Simulation summary

Q: What does LDA give for tetragonal strontium iron osmium oxide (Sr2FeOsO6) [P4/mmm, #123] (P4/mmm-ordered, unlike-pair fraction 33%)?
A: The calculated Eg is 0.00 eV.

Q: What does PBEsol give for orthorhombic ordered GaP0.75As0.25 [Amm2, #38] (+1.5% axial strain in the [100] direction)?
A: The distance from phosphorus to the furthest atom in its first coordination sphere is 2.389 Å and the mean ε_trans is -0.345 %.

Q: What does PBEsol give for monoclinic ordered NiGe0.25Si0.75 [P21, #4] (-1.5% (001) biaxial strain)?
A: The unit-cell edge length a is 5.127 Å, the lattice parameter b is 5.512 Å, the c is 6.812 Å, the density is 6.757 g cm⁻³, the average distance from each atom to its closest neighbor is 2.273 Å and the shortest Si–neighbor distance in the first coordination shell is 2.251 Å.

Q: What does PBE give for tetragonal Ta2PbSiGe4 [P-42m, #111] (+2% (001) biaxial strain)?
A: The unit-cell edge length a is 6.113 Å, the c is 5.792 Å, the density is 6.811 g cm⁻³, the average distance from each atom to its closest neighbor is 2.534 Å, the shortest Pb–neighbor distance in the first coordination shell is 2.892 Å and the distance from lead to the furthest atom in its first coordination sphere is 2.892 Å.

Task: estimate the MEAM (force field) result for 2H-SiC [P63mc].
Answer: average volume per atom 10.3 Å³/atom
When SiC (P63mc) is measured, the volume is 10.34 Å³/atom (diffraction).

Task: estimate the PBE result for trigonal Pb3SiSe [P3m1, #156].
Answer: lowest zone-center optical phonon frequency (negative if imaginary) 15.26 1/cm

Task: estimate the PBEsol result for orthorhombic Ba2SiO4 (-0.75% (010) biaxial strain).
Answer: distance from barium to the furthest atom in its first coordination sphere 2.810 Å and out-of-plane strain ε⊥ for the (010) orientation 0.653 %

Task: estimate the GW (G₀W₀@PBE) result for InAlP2 [P3m1] (+1% biaxial strain in the (0001) plane, other dimensions held).
Answer: calculated Eg 1.86 eV
In experiments on Al0.5In0.5P (alloy, F-43m), the smallest direct gap is 2.61 eV (film, 6e+17 carriers per cm³, p-type cladding layer in laser structure, photoreflectance).

Q: What does PBEsol give for tetragonal bismuth scandium indium nitride (BiSc2InN4) [P4/mmm, #123]?
A: The average volume per atom is 13.0 Å³/atom.

Q: What does SevenNet-0 (machine-learned potential) give for tetragonal SbO2 [I41/amd, #141]?
A: The total-energy difference E − E_C2/c is 185.5 meV/atom.

Task: estimate the PET-OMat-S (machine-learned potential) result for CoNiGe2 [Pmn21].
Answer: average volume per atom 13.4 Å³/atom

Task: estimate the PBEsol result for trigonal ordered Na0.75Li0.25S [P-3m1, #164] (-1.2% (0001) biaxial strain).
Answer: unit-cell edge length a 4.322 Å, c 9.810 Å, density 2.136 g cm⁻³, average distance from each atom to its closest neighbor 2.477 Å, shortest Na–neighbor distance in the first coordination shell 2.719 Å and distance from sodium to the furthest atom in its first coordination sphere 2.899 Å